crystal, symmetry, theory, volume [Å³ per atom], observed
InGa2P3, "I-4m2, No. 119", GFN1-xTB (tight binding), 23, -
NbPt2, "Immm, No. 71", PET-MAD-S 1.6 (machine-learned potential), 16, volume = 15.60 Å³/atom (diffraction)